Calculations on ruthenium (Ru) (uniaxial strain ε = +2% along [1-100]) with DFT-PBEsol (remark: without LO-TO splitting) yield a highest optical phonon frequency at Γ of 266 1/cm.

Calculations on CsCl-type ruthenium aluminide (+1.5% biaxial strain parallel to (110), zero out-of-plane strain) with DFT-HSE06 (remark: without LO-TO splitting) yield a highest optical phonon frequency at Γ of 308 1/cm.

With DFT (LDA), we obtain for SnSiGe2 (space group P3m1) (remark: without LO-TO splitting) a highest optical phonon frequency at Γ of 390 1/cm.

Calculations on rhombohedral lanthanum dibromide (LaBr2) (space group R3m) with vdW-DF-cx (remark: without LO-TO splitting) yield a highest optical phonon frequency at Γ of 191 1/cm.

Calculations on rhombohedral Sn3GeSi (space group R3m) with DFT-r2SCAN (remark: without LO-TO splitting) yield a highest optical phonon frequency at Γ of 362 1/cm.

Calculations on monoclinic Lu4S2TeSeH4 (space group C2/m) with DFT-PBEsol (remark: without LO-TO splitting) yield a highest optical phonon frequency at Γ of 1248 1/cm.

With HSE12, we obtain for PbGe7 (space group P-4m2) (remark: without LO-TO splitting) a highest optical phonon frequency at Γ of 288 1/cm.

With rev-vdW-DF2, we obtain for 3R-tantalum disulfide (remark: without LO-TO splitting) a highest optical phonon frequency at Γ of 401 1/cm. As measured, TaS2 (2H, P63/mmc) has a highest zone-centre phonon of 400 cm⁻¹ (Raman spectroscopy).